Computed values

PBEsol predicts that Al substituting for Si (next to 6 Co, 1 Ni and 6 Si) in Co3NiSi4 in R3 (6.25% Al) has a density of states within about 0.4 eV of the Fermi level of 0.326 states/eV per atom.

revPBE gives Sc2BiAlO6 in R-3 (remark: doubtful: it includes the strain energy of another functional's geometry) an energy of formation of -2.49 eV/atom.

PET-OMat-S (machine-learned potential) predicts that monoclinic NbTa$_2$Ti$_3$C$_6$(100) surface in C2/m, No. 12 (d$_{slab}$ = 14.0 Å) has a surface energy of 3.28 J/m2.

r²SCAN gives orthorhombic CdPt$_2$Sr$_2$(100) surface in Immm, No. 71 (d$_{slab}$ = 9.1 Å) (remark: doubtful) a density of states within about 0.2 eV of the Fermi level of 0.435 states/eV per atom.

r²SCAN predicts that the (10-10) surface of NaLaTe2 in R-3m (7.9 Å film) has an ionization energy of 5.48 eV.

r²SCAN gives a two-dimensional (2D) nanosheet of rhombohedral Hf$_3$S$_5$Se in R3, No. 146 (1 monolayer) an electron affinity of 5.02 eV.

SCAN predicts that rhombohedral MoTiC$_2$ in R$\bar{3}$m, No. 166 has a density of states within about 0.4 eV of the Fermi level of 0.333 states/eV per atom.

GFN1-xTB (tight binding) predicts that orthorhombic B$_3$P$_2$N in Cmc2$_1$, No. 36 has a bulk modulus of 214 GPa.

optB88-vdW predicts that rhombohedral TiPbO$_3$ in R3m, No. 160 has a volume of 12.7 Å³/atom. Experiment gives TiPbO3 (P4mm) a volume of 12.68 Å³/atom (298 K, diffraction).

HSE06 gives orthorhombic Au$_4$LiNaK$_2$S$_4$ in Imm2, No. 44 (remark: doubtful: it includes the strain energy of another functional's geometry) an energy of mixing from KNaAu2S2 and KLiAu2S2 in the Amm2 structure of -2.685 meV/atom.

PBEsol predicts that rhombohedral CdMgS$_2$ in R3m, No. 160 has a volume of 23.6 Å³/atom.

r²SCAN predicts that monoclinic VTi$_2$HfO$_8$ in Pm, No. 6 has a calculated widest gap near the Fermi level of 0.789 eV and a calculated gap between filled and empty levels of 0.789 eV.

PBEsol0 gives chlorine replacing selenium (site 2 of 2) in trigonal Mo$_2$SeTe$_3$ in P3m1, No. 156 (doped with 12.5% chlorine) a net spin moment of the cell of 1 μB and a largest spin moment on one atom of 0.782 μB.

HSE03 predicts that the (11-20) surface of Ti2Pt2GeSi in R3m (8.3 Å film) (remark: doubtful: the step to a band edge, which was taken from another method's bands, may not hold here) has a calculated smallest direct gap of 0.336 eV.

MACE-MPA-0+D3(BJ) (machine-learned potential) gives monoclinic PtZrS$_2$Se$_2$ in Pm, No. 6 a bulk modulus of 49 GPa.

LDA gives B2 RuZr in Pm$\bar{3}$m, No. 221 a density of states within about 0.2 eV of the Fermi level of 0.315 states/eV per atom and a mean Fermi velocity of 6.874 10⁵ m/s.

r²SCAN predicts that orthorhombic NbTaSc$_2$O$_8$(001) surface in Immm, No. 71 (d$_{slab}$ = 6.8 Å) has an ionization energy of 7.34 eV.

PET-OMAD-S (machine-learned potential) predicts that trigonal HgCd$_2$S$_2$Te in P3m1, No. 156 has a shear modulus (Hill average) of 13.67 GPa, a Young's modulus (Hill average) of 37.65 GPa, an elastic constant C11 of 74.00 GPa, an elastic constant C12 of 40.26 GPa, an elastic constant C13 of 37.23 GPa and an elastic constant C33 of 83.02 GPa.

PET-OMat-S (machine-learned potential) gives a neutral vacant titanium site in cubic TiH$_2$ (48-atom cell, H-rich growth conditions) a defect formation energy of 0.56 eV.

PBEsol gives a neutral In vacancy in ScInAl2O6 in R3 (40-atom cell, from the pure elements) a defect formation energy of 8.08 eV.

SevenNet-0 (machine-learned potential) gives orthorhombic HfTi$_2$CN$_2$ in Imm2, No. 44 (remark: without LO-TO splitting) a top optical phonon of 566 cm-1.

PBE predicts that BiNbC2 in R3m (remark: doubtful: it includes the strain energy of another functional's geometry) has an energy of formation of 0.70 eV/atom.

PBE+D4 gives trigonal AlGaN$_2$(11$\bar{2}$0) surface in P3m1, No. 156 (d$_{slab}$ = 7.9 Å) an ionization energy of 5.69 eV.

r²SCAN gives the (11-20) surface of AlB2-type YB2 in P6/mmm (6.5 Å film) a mean distance to the nearest neighbour of 1.923 Å, a distance between the film's outermost nuclei of 5.594 Å and a shortest distance between two atoms of 1.573 Å.